Calculated properties

Al1 In2 Y2 (C2/m) by r2SCAN => ΔE$_{f}$ -0.57 eV atom⁻¹
Ca3 Pt2 Zn9 (Immm) by r2SCAN => ΔE$_{f}$ -0.46 eV atom⁻¹
Ga3 Gd2 Zn1 (Cm) by r2SCAN => ΔE$_{f}$ -0.67 eV atom⁻¹
In8GaBi6 (R-3) by r²SCAN+rVV10 => ΔE$_{f}$ 0.05 eV atom⁻¹
Ag2 Br2 Cl1 Li1 (Cmc2$_{1}$) by r²SCAN+rVV10 => ΔE$_{f}$ -0.92 eV atom⁻¹
La8 N1 P3 Se4 (R-3m) by r²SCAN+rVV10 => ΔE$_{f}$ -2.04 eV atom⁻¹
VCoRhZn (P4mm) by r2SCAN => ΔE$_{f}$ -0.31 eV atom⁻¹
C$_{12}$H$_{10}$Br$_{2}$ (C2/c) by r²SCAN+rVV10 => ΔE$_{f}$ -0.03 eV atom⁻¹
GaMo4Se8 (Imm2) by r2SCAN => ΔE$_{f}$ -0.70 eV atom⁻¹
CuNi5Br12 (C2/m) by r²SCAN+U+rVV10 => ΔE$_{f}$ -0.62 eV atom⁻¹
Cu2 K2 Pa1 Te4 (C2/m) by r²SCAN+rVV10 => ΔE$_{f}$ -0.88 eV atom⁻¹
Cu2 Pd4 Pt3 (C2/m) by r2SCAN => ΔE$_{f}$ -0.04 eV atom⁻¹
LaCdSbO (P4/nmm) by r2SCAN => ΔE$_{f}$ -1.92 eV atom⁻¹
Co1 Mn4 O8 (R-3m) by r²SCAN+U => ΔE$_{f}$ -1.78 eV atom⁻¹
HfZrTi (P-6m2) by r2SCAN => ΔE$_{f}$ 0.02 eV atom⁻¹
cubic Laves phase Au$_{2}$Pb by r2SCAN => ΔE$_{f}$ -0.06 eV atom⁻¹; vs experimental value: formation enthalpy -9.3 kJ/mol (298 K, drop solution calorimetry in liquid lead)
C$_{6}$H$_{3}$Br$_{3}$O$_{2}$ (P2$_{1}$2$_{1}$2$_{1}$) by r²SCAN+rVV10 => ΔE$_{f}$ -0.21 eV atom⁻¹
Ga2 Pt3 Sr1 (P6/mmm) by r2SCAN => ΔE$_{f}$ -0.95 eV atom⁻¹
Al7 Mg3 Pd4 (C2/m) by r2SCAN => ΔE$_{f}$ -0.52 eV atom⁻¹
CsHgCl3 (P32) by r²SCAN+rVV10 => ΔE$_{f}$ -1.50 eV atom⁻¹
Gd1 Ir1 Si1 (Pnma) by r2SCAN => ΔE$_{f}$ -1.06 eV atom⁻¹
Hf1 Mn1 O4 (P2/c) by r²SCAN+U => ΔE$_{f}$ -2.82 eV atom⁻¹
LiCuGa2Te4 (I-4) by r²SCAN+rVV10 => ΔE$_{f}$ -0.51 eV atom⁻¹
Co2 Sc1 Zn4 (I4/mmm) by r2SCAN => ΔE$_{f}$ -0.20 eV atom⁻¹
Pd4Pt5Al4 (I4/m) by r2SCAN => ΔE$_{f}$ -0.81 eV atom⁻¹
Co1 O5 Sb1 Sr1 (C2/c) by r²SCAN+U => ΔE$_{f}$ -2.00 eV atom⁻¹
Ba2 O12 Os3 Pb1 (Cm) by r2SCAN => ΔE$_{f}$ -1.63 eV atom⁻¹
Ni1 Pd6 Sb2 (R-3m) by r2SCAN => ΔE$_{f}$ -0.27 eV atom⁻¹
As2 Ca5 O1 S1 (Cmc2$_{1}$) by r2SCAN => ΔE$_{f}$ -1.97 eV atom⁻¹
Ru1 Ti1 Zn4 (F-43m) by r2SCAN => ΔE$_{f}$ -0.30 eV atom⁻¹
U2VS6 (P21/c) by r2SCAN => ΔE$_{f}$ -1.53 eV atom⁻¹
C$_{2}$H$_{9}$GeNO (Pnma) by r²SCAN+rVV10 => ΔE$_{f}$ -0.11 eV atom⁻¹